LiAuC2 (P-6m2): calculated and measured properties

Highest zone-center phonon (calculated without LO-TO splitting). Experiment gives 1998 cm⁻¹ (Raman). Calculations give 2034 cm⁻¹ with r²SCAN, 2001 cm⁻¹ with SOGGA, 2003 cm⁻¹ with GGA-PBEsol, 1992 cm⁻¹ with PET-MAD-S 1.6 (machine-learned potential) and 2052 cm⁻¹ with DFT-LDA.